ordered In0.5Ga0.5P (P3m1) by GGA-PBEsol → E_f -0.3 eV/atom
LaRhGe3 (I4mm) by GGA-PBE → E_f -0.8 eV/atom
calcium gallium carbide (CaGa2C2) (P2/m) by r²SCAN+rVV10 (remark: doubtful: it includes the strain energy of another functional's geometry) → E_f 0.4 eV/atom
Si3H (P-3m1), nanosheet, 1-layer-thick film by WC (remark: doubtful: it includes the strain energy of another functional's geometry) → E_f 0.0 eV/atom
EuAl2Si2 (P-3m1) by GGA-PBE → E_f -0.4 eV/atom
Ca-Zn-Cu compound CaZn2Cu3 (Cmmm) by revPBE (remark: doubtful: it includes the strain energy of another functional's geometry) → E_f -0.2 eV/atom
CeCu2SiGe (I4mm) by MACE-MPA-0 (machine-learned potential) → E_f -0.5 eV/atom
Cs3Rb3Cl3I2Br (Cmm2) by r²SCAN (remark: doubtful: it includes the strain energy of another functional's geometry) → E_f -2.1 eV/atom
PbPTe3 (R-3), sheet, 1 layer by r²SCAN+rVV10 → E_f -0.1 eV/atom
Y2O3 (Pbcn) by MACE-MPA-0 (machine-learned potential) → E_f -3.6 eV/atom; vs experiment: Y2O3 (C-type, Ia-3): formation enthalpy -1905 kJ/mol
wurtzite BP by SevenNet-0+D3(BJ) (machine-learned potential) → E_f -0.5 eV/atom; vs experiment: BP (F-43m): formation enthalpy -115 kJ/mol (give or take 0.024, from β-rhombohedral boron and white phosphorus, at 298 K, by fluorine combustion calorimetry)
Cs2FI (P4/mbm) by PW91 (remark: doubtful: it includes the strain energy of another functional's geometry) → E_f -2.1 eV/atom
Sn4S5Te2Se (Cm) by GGA-PBE (remark: doubtful: it includes the strain energy of another functional's geometry) → E_f -0.2 eV/atom
Si2CGe (I-42d) by LAK (remark: doubtful: it includes the strain energy of another functional's geometry) → E_f 0.2 eV/atom
scandium tantalum gallium arsenide (Sc2Ta2GaAs) (F222) by PET-OMAD-S (machine-learned potential) → E_f -0.6 eV/atom
Co-Ir compound Co3Ir (Pm-3m) by PET-OMat-S (machine-learned potential) → E_f 0.0 eV/atom
HfZrCN (Pmn21) by GGA-PBE → E_f -1.2 eV/atom
platinum gold tin germanide (PtAuSn3Ge5) (P1) by GGA-PBEsol → E_f -0.1 eV/atom
SnGe2N4 (I-42d) by GGA-PBEsol → E_f 0.0 eV/atom
MnFe3 (C2/m) by LDA → E_f -0.1 eV/atom
Sn4Si4C5Ge3 (Pm) by GGA-PBEsol → E_f 0.5 eV/atom
NbWS3Se (P3m1) by PBE+D3(BJ) → E_f -1.0 eV/atom
Ga2AlSb3 (Imm2) by PET-OMAD-S (machine-learned potential) → E_f -0.1 eV/atom
potassium silver chromium oxide (K3AgCr2O8) (P-3m1) by vdW-DF-cx → E_f -2.0 eV/atom
Ti2SnSiO8 (I-4m2) by GGA-PBE → E_f -2.3 eV/atom
HfTiS2Se2 (P2/m), sheet, 1 layer by LDA (remark: doubtful: it includes the strain energy of another functional's geometry) → E_f -1.3 eV/atom
S-MgCuAl2 by GGA-PBE → E_f -0.2 eV/atom; vs experiment: formation enthalpy -63.22 kJ/mol
Pb3S2Se (P-3m1) by GGA-PBEsol → E_f -0.5 eV/atom
ordered In0.5Ga0.5Se (P-3m1), nanosheet, 1-layer-thick film by PBEsol+D3(BJ) (remark: doubtful: it includes the strain energy of another functional's geometry) → E_f -0.4 eV/atom
Li3AlGa2S3Se3 (Cm) by GGA-PBEsol → E_f -0.9 eV/atom
Al7InGa2As4Sb6 (Pm) by GGA-PBE (remark: doubtful: it includes the strain energy of another functional's geometry) → E_f -0.2 eV/atom
HfSiO4 (P21/c) by GGA-PBE → E_f -3.0 eV/atom; vs experiment: HfSiO4 (I41/amd): formation enthalpy -2050 kJ/mol (powder, 298 K, drop solution calorimetry)